GGA-PBE gives the (10-10) surface of α-NaS (11.1 Å thin film) a CBM depth below vacuum of 3.4 eV.

GGA-PBEsol gives the (001) surface of CsSi [Cmcm] (7.8 Å film) a CBM depth below vacuum of 2.1 eV.

GGA-PBE predicts that the (100) surface of theta-Al2O3 (17.4 Å thin film) has a CBM depth below vacuum of 2.6 eV. In experiments on Al2O3 (phase not stated), the electron affinity is 1.92 eV.

GGA-PBEsol predicts that the (110) surface of sphalerite ZnSe (8.0 Å thin film) has a CBM depth below vacuum of 3.8 eV. When the (110) surface of ZnSe (F-43m) is measured, the electron affinity is 4.12 eV ((110) face, photoemission ionisation energy minus band gap).

GGA-PBEsol predicts that the (11-20) surface of GaAl2P3 [P3m1] (9.7 Å film) has a CBM depth below vacuum of 4.7 eV.

PBE+D3(BJ) predicts that the (110) surface of chalcopyrite AgInSe2 [I-42d] (6.6 Å thin film) has a CBM depth below vacuum of 4.3 eV.

GGA-PBE gives a two-dimensional (2D) nanosheet of Sb2Se2Te (biaxially strained in-plane by +1.5%) (remark: doubtful) a CBM depth below vacuum of 4.6 eV.

GGA-PBEsol gives the (001) surface of lithium scandium oxide LiScO2 [P41212] (6.6 Å thin film) a CBM depth below vacuum of 1.6 eV.